Benchmark for C18H10S2 (P21/c)

Volume: expt.: 10.55 Å³/atom (120 K, diffraction) | calculated: PET-OMAD-S+D3(BJ) (machine-learned potential) 9.808 Å³/atom; HSE06+D3(BJ) 10.3 Å³/atom; rVV10 10.26 Å³/atom; r2SCAN+rVV10 10.21 Å³/atom; r2SCAN+D3(BJ) 10.27 Å³/atom; LDA 9.553 Å³/atom; vdW-DF3-opt2 10.02 Å³/atom; r2SCAN+D4 10.37 Å³/atom